According to DFT-PBEsol, Ba2SrPbSe4 (space group P2/m) (under biaxial strain of +2.25% in the (001) plane, other dimensions fixed) has a static dielectric constant of 27. At the DFT-PBEsol level, Ba3Lu4O9 (space group R3) (under biaxial strain of +2.4% in the (10-10) plane, other dimensions fixed) shows a static dielectric constant of 30. At the DFT-PBEsol level, RbLiZnS2 (space group C2/c) ((100) in-plane biaxial strain of +3%) shows a static dielectric constant of 10. According to DFT (r2SCAN), CuAlSeTe (space group I212121) (remark: doubtful) has a static dielectric constant of 10. At the DFT-PBEsol level, LuSc2In2N5 (space group Imm2) (remark: doubtful) shows a static dielectric constant of 46. According to DFT-PBEsol, YZn2SbO6 (space group R3) has a static dielectric constant of 22. At the DFT-PBEsol level, Ga2AlB2P5 (space group R3m) (remark: doubtful) shows a static dielectric constant of 11. According to DFT-PBEsol, KCa2InBr6 (space group R3) has a static dielectric constant of 9. According to DFT-PBEsol, Cs2Ca2SbBi (space group P4mm) has a static dielectric constant of 12. According to DFT (r2SCAN), Pb2Ti3O8 (space group C2/m) ((010) in-plane biaxial strain of +0.5%) has a static dielectric constant of 62. At the DFT-PBEsol level, Ac4SeS3Br4 (space group I-42m) shows a static dielectric constant of 13. According to r2SCAN+D4, Ba2MgSeO6 (space group Fm-3m) has a static dielectric constant of 16. According to DFT (r2SCAN), LiAlSn2O6 (space group R3) has a static dielectric constant of 11. At the DFT (r2SCAN) level, Zr3TiN4O2 (space group Amm2) shows a static dielectric constant of 18. At the DFT-PBEsol level, Nb2MoO8 (space group P1) ((001) in-plane biaxial strain of +0.8%) shows a static dielectric constant of 23. At the DFT-PBEsol level, KNa2P (space group Fm-3m) (remark: doubtful) shows a static dielectric constant of 18. At the DFT (r2SCAN) level, InGaB2N4 (space group Amm2) shows a static dielectric constant of 19. At the DFT-PBEsol level, Be2Cd2ZnHgS6 (space group Cm) (remark: doubtful) shows a static dielectric constant of 11. At the DFT (LDA) level, ordered Cs1.5Rb0.5S (space group P-4m2) (0.5 GPa) shows a static dielectric constant of 7. At the DFT (r2SCAN) level, RaCaSe2 (space group R-3m) (fixed RaPbSe2 cell) shows a static dielectric constant of 14. At the DFT (r2SCAN) level, K2LiScI6 (space group I4/m) shows a static dielectric constant of 22. At the DFT (r2SCAN) level, AuBiW2O8 (space group I-4) shows a static dielectric constant of 48. At the r2SCAN+D4 level, SrCu2O2 (space group I41/amd) (+1.6% uniaxial deformation along [110], cell otherwise fixed) shows a static dielectric constant of 14. At the DFT (r2SCAN) level, Y2OS2 (space group Ibam) shows a static dielectric constant of 18. According to DFT-PBEsol, RbLiTeO4 (space group I-4) has a static dielectric constant of 6. According to DFT-PBEsol, RbCuS (space group I4/mmm) (started as I4/mmm) has a static dielectric constant of 6. At the DFT-PBEsol level, SrZrF6 (space group Fm-3m) shows a static dielectric constant of 5. At the DFT-PBEsol level, Rb2InBiIBr5 (space group P1) (fixed K2InBiIBr5 cell) (remark: doubtful) shows a static dielectric constant of 16. In experiments on BiInO3 (Pnma), the static permittivity is 45 (film, impedance analyser). According to DFT-PBEsol, perovskite bismuth indate (space group Pna21) ((001) in-plane biaxial strain of +1.2%) has a static dielectric constant of 41. According to DFT-PBEsol, Cu2GaAlO4 (space group Pmma) has a static dielectric constant of 10. At the DFT-PBEsol level, ZnHgWO4 (space group Cc) shows a static dielectric constant of 17. According to DFT-PBEsol, zinc-blende beryllium selenide ((001) in-plane biaxial strain of -0.5%) has a static dielectric constant of 8.